Simulation summary

When alpha-dipotassium tetrabromozincate is calculated with a hybrid's calculation of manganese's light (HSE06 ΔSCF on r2SCAN+U's structure, scaled to measurement), the luminescence energy of divalent manganese is 2.228 eV.

We ran r2SCAN on a (001) slab of Hf2ThN4 in Cmcm, no. 63 and found that its E_surf is 1.69 J/m^2.